Task: estimate the r2SCAN+rVV10 result for Ti2CS MAX phase.
Answer: volume 12 A^3/atom
When it is measured, the volume is 12.49 Å³/atom (diffraction).

Task: estimate the PBEsol with the coupling to phonons result for LaTcRuSi2 [I-4m2].
Answer: electronic specific heat coefficient γ 11.88 mJ/(mol K²)

Task: estimate the phonons alone in r2SCAN, at 300 K result for ZrGeSb [P4/nmm].
Answer: electron mean free path λ at 300 K (r2SCAN) 8.9 nm

Q: What does r2SCAN+rVV10 give for In3Te [Pm-3m]?
A: The width of the photon-energy range with indefinite permittivity is 0.00 eV, the chroma is 3, the CIE L* is 83, the CIE a* is 3, the b* is 0.00 and the lowest principal plasma energy is 5.48 eV.